* RuV2CoO6 (R3), +2% equibiaxial strain in (0001), other strain components zero: PBEsol (remark: doubtful) elastic strain energy 11.36 meV per atom, average in-plane normal stress (+ tensile, − compressive) 9.522 GPa
* Zn3Se2S (Imm2): HSE06@PBE computed band gap 2.35 eV
* ZrAl2BaO6 (I-42m): SevenNet-l3i5 (machine-learned potential) softest optical mode frequency at q = 0 (negative if unstable) -200.4 cm^-1
* alpha-tantalum: LDA mean density of states in a window of roughly ±0.2 eV centred on E_F 1.383 states/eV per atom, average v_F 5.884 10⁵ m/s
* Zn4MgS5 (R3m), under biaxial strain of +1.5% in the (0001) plane: PBE+D3 m_e* 0.19 m0
* BiZnCa4 (P4mm): r²SCAN (remark: doubtful) mean density of states in a window of roughly ±0.2 eV centred on E_F 0.458 states/eV per atom
* silver nitrate (R3c), -2% strain applied along the [0001] axis: PBEsol strain averaged over the two transverse directions 0.622 %
* B3 beryllium selenide: SCAN atomic volume 17.1 Å³/atom
* CuSc2S3Se (P-6m2): LDA mean density of states in a window of roughly ±0.2 eV centred on E_F 0.429 states/eV per atom, maximum spin magnetic moment on a single atom 0.000 μ_B
* Ba2TiSnO6 (P4/mmm), +1.6% biaxial strain in the (100) plane: rigid-ion Morse (force field) elastic strain energy 5.345 meV per atom, average in-plane normal stress (+ tensile, − compressive) 3.871 GPa
* copper pyrovanadate (C2/m), sheared by +3.38% between the [100] and [010] axes: PBE maximum spin magnetic moment on a single atom 0.494 μ_B, elastic strain energy 0.430 meV per atom, stress in shear 0.265 GPa [experiment: unstrained Cu2V2O7 (Fdd2): ordered moment 0.93 μB (for Cu, neutron diffraction)]
* hexagonal divanadium nitride: SevenNet-0 (machine-learned potential) atomic volume 10.5 Å³/atom
* Co3Ir3MoTi (P-4m2): PBE (remark: doubtful: it includes the strain energy of another functional's geometry) formation enthalpy -0.30 eV atom⁻¹
* altaite (lead telluride): GW (G₀W₀@PBE) computed band gap 1.14 eV [experiment: band gap 0.32 eV (rock salt, 300 K)]
* BiIn2Se4 (P4/nnc): r²SCAN harmonic average of the effective mass of holes over crystal directions 1.476 m0
* corundum (alumina): r²SCAN modulus of rigidity (Hill average) 165.0 GPa, Hill-averaged Young's modulus 407.6 GPa, C11 500.1 GPa, C12 163.1 GPa, C13 119.6 GPa [experiment: shear modulus 163 GPa (ceramic, pore-free), Young's modulus 370 GPa (sapphire, single crystal), C11 495 GPa (sapphire (corundum), 298 K), C12 163.97 GPa (trigonal, single crystal, 300 K), C13 116 GPa (trigonal (rhombohedral), single crystal)]
* Hf5C4N (R-3m), under biaxial strain of +1.2% in the (0001) plane: r²SCAN mean density of states in a window of roughly ±0.2 eV centred on E_F 0.136 states/eV per atom, elastic strain energy 5.960 meV per atom, average in-plane normal stress (+ tensile, − compressive) 6.665 GPa
* InScAl2N4 (P3m1), at 6 GPa: WC computed band gap 1.64 eV
* Pb2SnCGe2 (I-4m2): r²SCAN mass density 7.272 g/cm3, mean nearest-neighbour distance 2.520 angstrom, unit-cell parameter a 4.183 angstrom, length of lattice vector c 18.02 angstrom, average Pb-site bond length (2 nearest neighbors) 2.422 angstrom
* PdWGe (P-62m): PW91 mean density of states in a window of roughly ±0.2 eV centred on E_F 0.700 states/eV per atom
* ScCa2TaO6 (Pmm2): r2SCAN+rVV10 (remark: doubtful) harmonic average of the effective mass of holes over crystal directions 1.519 m0
* SnGe2Te3 (I4/mmm): SevenNet-0 (machine-learned potential) (remark: without LO-TO splitting) maximum zone-center phonon frequency (no LO-TO splitting) 102 cm^-1
* Sn2S3Se, two-dimensional structure: PBEsol (remark: doubtful) EA 5.19 eV
* HfTi3O8 (C2/m), +0.75% shear strain between [100] and [010]: GW (G₀W₀@PBE) (remark: doubtful: differences from other cells or methods may come from unequal k-meshes, smearings or other settings) computed E_g (direct) 3.343 eV
* GeBi2SeTe3, two-dimensional structure: r²SCAN (remark: doubtful: it includes the strain energy of another functional's geometry) formation enthalpy -0.22 eV atom⁻¹
* Rb2FBr (P4/mbm), pressurized to 2 GPa: PBE (remark: without LO-TO splitting) maximum zone-center phonon frequency (no LO-TO splitting) 226 cm^-1
* orthorhombic tridymite (SiO2) (C2221): rigid-ion Morse (force field) atomic volume 15.2 Å³/atom [experiment: volume 15.08 Å³/atom (diffraction)]
* Zr2CN (P4/mmm): PBEsol density of states at the Fermi level 0.246 states/eV per atom, average v_F 8.092 10⁵ m/s
* IrPt3Ge2Si2 (Pm), +2% biaxial strain in the (001) plane: PBE atomic volume 16.2 Å³/atom
* SnSi3Ge4 (Amm2), under biaxial strain of +1.2% in the (010) plane: mBJ computed E_g (direct) 0.436 eV
* Zn4CuO5 (R3m): MACE-MPA-0 (machine-learned potential) bulk modulus K 126 GPa
* BiCuTi (P63/mmc): vdW-DF magnetic moment per atom 0.35 Bohr magnetons per atom